{"formula": "Hg6S5Te", "sg": "P3m1, No. 156", "xc": "Stillinger-Weber (force field)", "remark": "without LO-TO splitting", "top zone-centre optical mode [cm-1]": 345}
{"formula": "BaLaKF6", "sg": "P3, No. 143", "xc": "PET-MAD-S 1.6 (machine-learned potential)", "remark": "doubtful", "shear modulus (VRH average) [GPa]": 28.58, "E_Hill [GPa]": 74.72, "single-crystal elastic constant C11 [GPa]": 99.51, "single-crystal elastic constant C12 [GPa]": 49.52, "single-crystal elastic constant C13 [GPa]": 41.80, "single-crystal elastic constant C33 [GPa]": 117.2}
{"formula": "yttria (Y2O3)", "sg": "Pbcn, No. 60", "case": "under 15 GPa", "xc": "r²SCAN", "distance from yttrium to the furthest atom in its first coordination sphere [Å]": 2.334, "relative change in volume ΔV/V_0 [%]": -7.768}
{"formula": "Al5InN4Sb2", "sg": "R3, No. 146", "case": "in the InAl5N4As2 lattice", "xc": "HSE", "calculated band gap [eV]": 0.56}
{"formula": "Al2Ir2LaB", "sg": "P4/mmm, No. 123", "xc": "GGA-PBEsol", "lowest ω_opt(Γ) (< 0 if imaginary) [cm-1]": -31.50}
{"formula": "PdMoTi2", "sg": "P4/mmm, No. 123", "xc": "rev-vdW-DF2", "volume per atom [Å³ per atom]": 15.5}
{"formula": "PdAgSrGe2", "sg": "I-4m2, No. 119", "xc": "PET-MAD-S 1.6 (machine-learned potential)", "formation enthalpy [eV atom⁻¹]": -0.53}
{"formula": "GePb5C2", "sg": "Pmm2, No. 25", "xc": "r²SCAN", "crystallographic density D_x [g/cm3]": 8.957, "average nearest-neighbor distance [Å]": 2.538, "a-axis lattice constant [Å]": 3.651, "cell length b [Å]": 3.666, "c [Å]": 15.69, "avg. 1NN shell distance (Pb site) [Å]": 2.818}
{"formula": "Nb4Ti2C3", "sg": "P-3m1, No. 164", "xc": "r²SCAN", "a-axis lattice constant [Å]": 3.102, "c [Å]": 14.85, "crystallographic density D_x [g/cm3]": 6.754, "average nearest-neighbor distance [Å]": 2.170}
{"formula": "ZnIrScY", "sg": "F-43m, No. 216", "xc": "HSE", "volume per atom [Å³ per atom]": 19.2}
{"formula": "Ir3Mg", "sg": "Imm2, No. 44", "xc": "DFT-LDA", "volume per atom [Å³ per atom]": 14.0}
{"formula": "Fe5Hf", "sg": "F-43m, No. 216", "case": "+1.2% [110] uniaxial strain", "xc": "OFR2", "density of states N(E) averaged over approximately E_F ± 0.2 eV [states/eV per atom]": 0.586, "spin polarisation in the vicinity of the Fermi level [%]": -15.01, "largest local spin magnetic moment μ_spin [Bohr magnetons]": 2.949}
{"formula": "AlBN2", "sg": "P3m1", "case": "at 5 GPa", "xc": "r²SCAN", "a-axis lattice constant [Å]": 2.838, "c [Å]": 4.625, "crystallographic density D_x [g/cm3]": 3.387, "average nearest-neighbor distance [Å]": 1.633, "smallest first-neighbour distance of nitrogen [Å]": 1.512, "distance from nitrogen to the furthest atom in its first coordination sphere [Å]": 1.871}
{"formula": "zinc-blende magnesium selenide", "sg": "F-43m, No. 216", "case": "biaxially strained by +2.25% in the (111) plane, cell otherwise fixed", "observed": "unstrained MgSe (zincblende, F-43m): band gap = 4.0 eV", "xc": "DD-r2SCANH", "calculated E_g^dir [eV]": 4.163}
{"formula": "AlSrN", "sg": "P4/nmm, No. 129", "xc": "GGA-PBEsol", "volume per atom [Å³ per atom]": 18.2}
{"formula": "Cu3Au-type InPt3", "xc": "GGA-PBEsol", "formation enthalpy [eV atom⁻¹]": -0.37}
{"formula": "Zn6AuPdIr4", "sg": "I4/mmm, No. 139", "case": "+1% [001] uniaxial strain", "xc": "GGA-PBEsol", "calculated band gap [eV]": 0.00}
{"formula": "Co3PdN", "sg": "Pm-3m", "xc": "GGA-PBEsol", "total magnetic moment per atom [μB/atom]": 0.99}
{"formula": "InMn", "sg": "P6/mmm, No. 191", "xc": "r²SCAN", "remark": "without LO-TO splitting", "top zone-centre optical mode [cm-1]": 250}
{"formula": "ZnFr4P2", "sg": "R-3m, No. 166", "xc": "PET-MAD-S 1.6+D3(BJ) (machine-learned potential)", "remark": "without LO-TO splitting", "top zone-centre optical mode [cm-1]": 413}
{"formula": "scheelite calcium tungstate", "observed": "C44 = 33.5 GPa (tetragonal, single crystal, 298 K), Poisson's ratio = 0.293 (tetragonal, 295 K, Hill average of measured adiabatic single-crystal elastic constants), longitudinal speed of sound = 4.616 km/s (tetragonal, 293 K, Hill average of measured adiabatic single-crystal elastic constants), transverse speed of sound = 2.466 km/s (tetragonal, 293 K, Hill average of single-crystal elastic constants), Debye temperature = 355 K", "xc": "GGA-PBEsol", "single-crystal elastic constant C44 [GPa]": 28.00, "polycrystalline Poisson's ratio ν (Hill average)": 0.342, "longitudinal sound velocity v_l (polycrystalline) [km s⁻¹]": 4.395, "transverse acoustic velocity v_T in polycrystalline form [km s⁻¹]": 2.152, "Debye temperature from elastic constants [K]": 307.2}
{"formula": "Ni2CaBaSi2", "sg": "P4mm, No. 99", "xc": "MACE-MPA-0 (machine-learned potential)", "single-crystal elastic constant C44 [GPa]": 22.08, "polycrystalline Poisson's ratio ν (Hill average)": 0.221, "longitudinal sound velocity v_l (polycrystalline) [km s⁻¹]": 3.942, "transverse acoustic velocity v_T in polycrystalline form [km s⁻¹]": 2.360, "Debye temperature from elastic constants [K]": 273.8}
{"formula": "BiAsTa2O8", "sg": "P-1, No. 2", "xc": "WC", "orientationally averaged effective hole mass (harmonic average) [m_0]": 1.365}
{"formula": "GaCo2Cr", "sg": "I4/mmm, No. 139", "xc": "r²SCAN", "remark": "doubtful: two programs disagree under PBEsol", "crystallographic density D_x [g/cm3]": 8.714}
{"formula": "Ga2AlBP4", "sg": "P3m1", "case": "+1.5% biaxial strain in the (10-10) plane", "xc": "GGA-PBEsol", "lowest ω_opt(Γ) (< 0 if imaginary) [cm-1]": 68.97}
{"formula": "Ba2SCl2", "sg": "P-3m1", "xc": "TASK", "calculated band gap [eV]": 5.09}
{"formula": "Ni2RuMo", "sg": "I-4m2, No. 119", "xc": "GGA-PBEsol", "single-crystal elastic constant C13 [GPa]": 226.4, "single-crystal elastic constant C33 [GPa]": 410.7, "single-crystal elastic constant C44 [GPa]": 140.2, "isotropically averaged Drude plasma energy [eV]": 4.340, "intraband plasma frequency ω_p (E ∥ ab) [eV]": 4.268, "Drude plasma energy ħω_p along the c axis [eV]": 4.480}
{"formula": "Cs2Na2ZrS3Se", "sg": "P1", "case": "on the lattice of Cs2Ag2ZrS3Se", "xc": "AM05", "calculated band gap [eV]": 2.73}
{"formula": "lonsdaleite silicon", "case": "+1% biaxial strain parallel to (11-20)", "observed": "unstrained Si (Fd-3m): volume = 20.02 Å³/atom (diffraction)", "xc": "spline MEAM (force field)", "volume per atom [Å³ per atom]": 20.2}
{"formula": "BeZnTe2", "sg": "R3m", "case": "+3% biaxial strain in the (0001) plane", "xc": "r²SCAN", "calculated E_g^dir [eV]": 2.201}
{"formula": "Ag4SrBa3Se6", "sg": "Cm, No. 8", "case": "-1.5% biaxial strain parallel to (100)", "xc": "r²SCAN", "strain energy per atom [meV/atom]": 3.357, "mean in-plane stress σ_∥ (positive = tensile) [GPa]": -1.318}
{"formula": "InTl2Cs3O6", "sg": "C2/m, No. 12", "xc": "GGA-PBEsol", "transverse acoustic velocity v_T in polycrystalline form [km s⁻¹]": 2.001, "Debye temperature from elastic constants [K]": 257.2}